DFT results

| Crystal | Symmetry | Case | expt. | Method | Remark | Result |
|---|---|---|---|---|---|---|
| As<sub>2</sub>CaGeO<sub>8</sub> | C2/m, monoclinic | - | - | revTPSS | doubtful: it includes the strain energy of another functional's geometry | E<sub>form</sub> -1.68 eV/atom |
| Sn2Ge3Se2Te3 | Imm2 | - | - | DFT (LDA) | doubtful: it includes the strain energy of another functional's geometry | E<sub>form</sub> -0.19 eV/atom |
| SbSc<sub>4</sub>Te<sub>4</sub> | C2/m, monoclinic | - | - | HISS | - | electronic DOS in a window of about ±0.2 eV centered on the Fermi energy 0.247 states/eV per atom |
| GeMgO<sub>3</sub> | R3, rhombohedral | R3 order with 62% unlike pairs | - | DFT (r2SCAN) | - | relative energy taking the R-3 atomic ordering with 25% unlike-species pairs as zero 115.9 meV per atom |
| LiNbO3-type O<sub>3</sub>SnZn | - | - | band gap = 3.4 eV | PBEsol+D3 | - | theoretical band gap E<sub>g</sub> 1.35 eV |
| SnReF6 | R-3 | on the lattice of PbReF6 | - | DFT (LDA) | - | largest on-site spin moment 2.427 μB |
| AlCu<sub>3</sub> | P6<sub>3</sub>/mmc, hexagonal | -1.5% biaxial strain in the (10-10) plane | - | PET-MAD-S 1.6 (machine-learned potential) | - | strain energy 4.333 meV per atom; average in-plane stress (tensile positive) -3.855 GPa |
| TiCo4Al3 | P4/mmm | +2.4% biaxial strain in the (110) plane | - | PET-OMat-S (machine-learned potential) | - | strain energy 12.49 meV per atom; average in-plane stress (tensile positive) 6.592 GPa |
| MoO<sub>8</sub>V<sub>2</sub> | C2/m, monoclinic | at 2 GPa | MoO8V2 (Cmm2) at ambient pressure: volume = 13.18 Å³/atom (diffraction) | DFT-PBEsol | - | volume 12.3 Å^3/atom |
| InAlTeSe2 | Cm | on the lattice of InAlTeS2 | - | HSE12s | - | theoretical minimum direct band gap 1.292 eV; harmonic mean of the directional hole effective masses 0.496 m_0 |
| Mn2AlB2 MAB phase | Cmmm | +2.4% biaxial strain in the (001) plane | - | DFT-PBEsol | - | net magnetization 0.18 Bohr magnetons per atom |
| IrMnRuTi | P4<sub>2</sub>/mmc, tetragonal | - | - | hybrid DFT (HSE06) | - | volume 14.2 Å^3/atom |
| C<sub>2</sub>NbZr | P-6m2, hexagonal | at 5 GPa | - | OFR2 | - | volume 11.7 Å^3/atom |
| Hg<sub>5</sub>S<sub>2</sub>Te<sub>4</sub>Zn | P3m1, trigonal | - | - | DFT-PBEsol | doubtful: it includes the strain energy of another functional's geometry | E<sub>form</sub> -0.21 eV/atom |
| chalcopyrite CuGaS<sub>2</sub> | - | -3% uniaxial strain along [110], other dimensions held | unstrained CuGaS2 (I-42d): electron mass = 0.13 m_e (phase-shift-difference) | PBEsol+D3 | - | conduction-band effective mass 0.13 m_0 |
| Nb5In3 | Cmmm | on the lattice of Hf5In3 | - | DFT-PBEsol | - | electronic DOS in a window of about ±0.2 eV centered on the Fermi energy 0.900 states/eV per atom |